Calculated properties

## LuO2 (P-1, no. 2)
DFT-HSE06 results
volume: 12.8 Å3/atom

## Sr3ZnAl3Si2 (P-62m, no. 189)
MACE-MPA-0 (machine-learned potential) results
volume: 22.9 Å3/atom

## Ti3Sn (Pm-3m, no. 221), biaxially strained by -1.6% in the (001) plane
DFT-PBEsol results
volume: 17.3 Å3/atom

## CuNbO3 (C2/m, no. 12)
DFT-PBEsol results
volume: 13.8 Å3/atom
experimental value: volume = 13.54 Å³/atom (diffraction)

## MgMnAl (Pmmm, no. 47)
MACE-MPA-0 (machine-learned potential) results
volume: 18.8 Å3/atom

## Zn3PdAg (C2/c, no. 15), at a pressure of 5 GPa
DFT-r2SCAN results
volume: 14.1 Å3/atom

## ordered K0.5Li2.5H2At (C222, no. 21)
PET-MAD-S 1.6 (machine-learned potential) results
volume: 17.6 Å3/atom

## ordered Ga0.4Al0.6 (R-3m, no. 166)
r2SCAN+SOC results
volume: 16.4 Å3/atom

## NiAs-type TiAs, at a pressure of 4 GPa
PET-OMAD-S (machine-learned potential) results
remark: doubtful: it relaxed to a cell whose proportions differ from the given one's by over 8%
volume: 16.4 Å3/atom

## Mg5Zn2O7 (I4/mmm, no. 139)
DFT-r2SCAN results
volume: 9.4 Å3/atom

## Pd2Cu2InSn (I4mm), -0.8% biaxial strain in the (110) plane
DFT-HSE06 results
volume: 16.6 Å3/atom

## LiBiOSe (P4/nmm)
r2SCAN+D3(BJ) results
volume: 17.4 Å3/atom

## ScMg6Y (P4/mmm)
DFT-r2SCAN results
volume: 24.1 Å3/atom

## Be3ZnSe4 (P-43m, no. 215), biaxially strained by +1.5% in the (110) plane
r2SCAN+D4 results
volume: 18.8 Å3/atom

## VCr2 (Fd-3m, no. 227)
SCAN+rVV10 results
volume: 12.1 Å3/atom

## ZrTiAu (I4mm)
EAM (force field) results
remark: doubtful: it relaxed to a cell whose proportions differ from the given one's by over 8%
volume: 20.1 Å3/atom

## Ca2AuN (R-3m, no. 166)
DFT-r2SCAN results
volume: 20.2 Å3/atom
experimental value: Ca2AuN (Cmcm): volume = 19.89 Å³/atom (diffraction)

## ordered RbIn0.5Ga0.5S2 (P2/m, no. 10)
optPBE-vdW results
volume: 24.8 Å3/atom

## wurtzite ZnTe (P63mc, no. 186)
PET-MAD-S 1.6 (machine-learned potential) results
volume: 28.5 Å3/atom
experimental value: volume = 27.59 Å³/atom (diffraction)

## RuNO2F6 (Cmmm, no. 65), at a pressure of 4.5 GPa
rVV10 results
remark: doubtful: it relaxed to a cell whose proportions differ from the given one's by over 8%
volume: 11.5 Å3/atom

## GaBAs2 (R3m, no. 160), biaxially strained by +1% in the (10-10) plane
DFT-PBEsol results
volume: 18.3 Å3/atom

## Sr3InO (Pm-3m, no. 221), biaxially strained by +2% in the (001) plane
DFT-r2SCAN results
volume: 28.4 Å3/atom

## FeRuPt4 (Cmmm, no. 65)
DFT-PBEsol results
volume: 14.2 Å3/atom

## ordered Mg0.75Zn0.25Se (R-3m, no. 166)
DFT-r2SCAN results
volume: 20.0 Å3/atom

## ordered Cd0.5Hg0.5S (I-42d, no. 122)
DFT-PBEsol results
volume: 25.0 Å3/atom

## In4NP2As (Cm, no. 8)
GFN1-xTB (tight binding) results
volume: 24.2 Å3/atom

## Mo2Si3C5 (R3m)
DFT-r2SCAN results
volume: 11.3 Å3/atom

## Na2LiInBr2Cl4 (P1, no. 1)
PET-MAD-S 1.6 (machine-learned potential) results
volume: 26.4 Å3/atom

## Zr2FeGe (P21/m, no. 11)
DFT-HSE06 results
remark: doubtful: it relaxed to a cell whose proportions differ from the given one's by over 8%
volume: 17.6 Å3/atom

## FePtNi2N (P4/mmm, no. 123)
DFT (LDA) results
remark: not the ground state
volume: 10.4 Å3/atom

## alpha-Ti (P63/mmc, no. 194), uniaxially strained by +2% along [0001]
DFT-HSE06 results
volume: 17.4 Å3/atom
experimental value: unstrained Ti (P63/mmc): volume = 17.64 Å³/atom (diffraction)

## Ag3AsS4 (Pmn21, no. 31)
r2SCAN+D4 results
volume: 21.9 Å3/atom
experimental value: volume = 22.33 Å³/atom (diffraction)